First-principles data

[vdW-DF-C09] VRuSi (P-62m): net spin moment = 0.23 μB per atom
[PBE] monoclinic PtCrO2 (C2/m, no. 12), under uniaxial strain of -3% in the [001] direction: cell volume per atom = 11.2 A^3/atom
[PBEsol] rhombohedral ZrRuN2 (R-3m, no. 166), under uniaxial strain of +3% in the [11-20] direction: c = 13.16 Å, calculated density = 8.729 g cm⁻³, mean distance to the closest neighbouring atom = 2.165 Å, min. Ru–1NN distance = 2.142 Å, longest Ru–X distance (X = first-shell neighbor) = 2.173 Å, strain averaged over the two transverse directions = -0.792 %
[Stillinger-Weber (force field)] zinc-blende gallium(III) nitride, uniaxial strain ∥ [111]: +1.5%, transverse dimensions constant: strain energy = 2.963 meV atom⁻¹, uniaxial stress (+ tensile, − compressive) = 5.490 GPa
[SevenNet-0 (machine-learned potential)] Pr2O3 (P-3m1), -1% uniaxial strain along [0001]: cell volume per atom = 16.1 A^3/atom [experimental value: unstrained Pr2O3 (P321): volume = 15.40 Å³/atom (diffraction)]
[r2SCAN+rVV10] La2TiFeO6 (P4/mmm) (remark: doubtful: it includes the strain energy of another functional's geometry): formation enthalpy = -3.23 eV/atom
[MACE-MPA-0 (machine-learned potential)] trigonal AlTa3Co8 (P3m1, no. 156): Hill-averaged shear modulus G_H = 60.64 GPa, Young's modulus E in the Hill approximation = 166.1 GPa, elastic constant C11 = 322.8 GPa, elastic constant C12 = 170.2 GPa, elastic constant C13 = 157.3 GPa, elastic constant C33 = 300.9 GPa
[LDA] monoclinic Na6ZnSn2 (C2/m, no. 12), ε_biax = -0.8% in the (010) plane: cell volume per atom = 25.4 A^3/atom [experimental value: unstrained Na6ZnSn2 (C2/m): volume = 28.26 Å³/atom (293 K, diffraction)]
[MACE-MPA-0 (machine-learned potential)] hexagonal W2Mn3Si (P63/mmc, no. 194), under uniaxial strain of -2.4% in the [0001] direction: strain energy = 6.070 meV atom⁻¹, uniaxial stress (+ tensile, − compressive) = -6.635 GPa
[LDA] monoclinic In5Ga3Te3Se5 (Cm, no. 8), under uniaxial strain of -3% in the [010] direction: cell volume per atom = 28.3 A^3/atom
[PBE] monoclinic Sr2ZrCN4 (C2/m, no. 12): density of states within about 0.2 eV of the Fermi energy = 0.447 states/eV per atom
[r2SCAN] Ba3BPO7 (P63mc), +0.75% uniaxial strain along [0001]: strain averaged over the two transverse directions = -0.164 %